At the r²SCAN+rVV10 level, CuI7 (Cm, monoclinic) shows a volume of 37.9 Å³ per atom.
According to r2SCAN, LiSbS2 (Cc, monoclinic) has a volume of 21.9 Å³ per atom.
When HoBi (Fm-3m) is measured, the volume is 30.20 Å³/atom (diffraction). According to r2SCAN, HoBi (Fm-3m) has a volume of 30.9 Å³ per atom.
According to r2SCAN, TlInPb2 (P4/mmm, tetragonal) has a volume of 29.7 Å³ per atom.
At the r²SCAN+rVV10 level, PbGe2S3 (Pnma, orthorhombic) shows a volume of 22.8 Å³ per atom.
According to HSE06, Tl2Mn2O7 (Fd-3m) has a volume of 10.9 Å³ per atom.
According to r2SCAN, MgZrF6 (Fm-3m, cubic) has a volume of 15.9 Å³ per atom.
According to r2SCAN, Tc5ZnGa3Si6 (P-1, triclinic) has a volume of 13.3 Å³ per atom.
At the r²SCAN+rVV10 level, Ba2ZnSe3 (Pnma) shows a volume of 29.6 Å³ per atom.
At the r²SCAN+rVV10 level, (HF)3(NF3) (P1, triclinic) shows a volume of 11.2 Å³ per atom.
According to PBEsol, ordered Mg0.5Zn0.5Pd (P4/mmm, tetragonal) has a volume of 14.4 Å³ per atom.
According to HSE06+D3, YCu2ScTe4 (P3m1, trigonal) has a volume of 25.8 Å³ per atom.
At the r2SCAN level, Zr3Re2In (P4/mmm, tetragonal) shows a volume of 19.3 Å³ per atom.
According to HSE06, IrPS (Pca21) has a volume of 14.9 Å³ per atom.
As measured, GeTe (Fm-3m) has a volume of 27.16 Å³/atom (diffraction). At the optB86b-vdW level, GeTe (I4mm, tetragonal) shows a volume of 27.0 Å³ per atom.
At the r2SCAN level, Li3Zn (Fm-3m, cubic) shows a volume of 16.4 Å³ per atom.
At the r2SCAN level, Os2TiSi (Fm-3m, cubic) shows a volume of 13.5 Å³ per atom.
At the r²SCAN+rVV10 level, CaAgI3 (R-3c, rhombohedral) shows a volume of 37.6 Å³ per atom.
Experimentally, HfZn2 (Fd-3m) has a volume of 16.34 Å³/atom (diffraction). According to r²SCAN+rVV10, cubic Laves phase HfZn2 has a volume of 15.9 Å³ per atom.
According to PBEsol, La2CoGaO6 (R-3) has a volume of 11.2 Å³ per atom.
At the r2SCAN level, TaWRh2Si2 (P2_1/m, monoclinic) shows a volume of 14.2 Å³ per atom.
According to r²SCAN+rVV10, C2H2I2 (P21/c) has a volume of 20.8 Å³ per atom.
At the r²SCAN+D4 level, Hg2(HF2)F·2H2O (Cmmm, orthorhombic) shows a volume of 14.5 Å³ per atom.
At the PBEsol level, Tb2PbC (P6_3/mmc, hexagonal) shows a volume of 22.6 Å³ per atom.